How well do first-principles methods describe C12H28NiP2Se4 (P21/c)?

Volume: calculated: rVV10 10.55 Å³/atom; r2SCAN+rVV10 10.48 Å³/atom | expt.: 10.85 Å³/atom (100 K, diffraction)